Computed values

lanthanum copper antimonide La3Cu3Sb4 in I-43d
functional: HSE
theoretical minimum direct energy gap: 0.57 eV

EuPtIn2 intermetallic in Cmcm
functional: r²SCAN
theoretical Eg: 0.00 eV

Ag2HgI4 in I-4
functional: HSE
theoretical minimum direct energy gap: 2.21 eV
measured: Ag2HgI4 (I-4): band gap = 2.45 eV (nanostructure, diffuse reflectance)

actinium nickel manganese oxide Ac4NiMn3O12 in R-3
functional: r²SCAN+U
maximum atomic magnetic moment μ_max: 3.79 μB
μ_0M_s: 0.61 T
energy change from FM to the most stable non-FM ordering: 26 meV per magnetic atom

gadolinium vanadium boride GdV2B6 in P6/mmm
functional: r²SCAN
formation energy from the elements: -0.70 eV atom⁻¹

Sr3CaN2Cl2 in Cm
functional: HSE
magnetization M: 0.00 μ_B/atom

manganese iron boride MnFe2B in Pnma
functional: GGA-PBE
mean atomic volume: 9.5 Å³/atom

KAu3S2 in P-3m1
functional: r²SCAN
formation energy from the elements: -0.49 eV atom⁻¹

cesium sodium bromide Cs2NaBr3 in Pmmm
functional: G0W0@r²SCAN, before the exciton
theoretical G₀W₀ quasiparticle gap (excitonic effects neglected): 6.47 eV

KH3CO in P21/m
functional: r²SCAN
calculated density: 1.76 g/cm^3
E_compound − E_competing phases: 123 meV atom⁻¹
E_coh: 3.76 eV atom⁻¹

ZnB2P2S in Cc
functional: r²SCANh
magnetization M: 0.00 μ_B/atom

LuRh6SbAs3 in P-6m2
functional: GGA-PBEsol
magnetization M: 0.00 μ_B/atom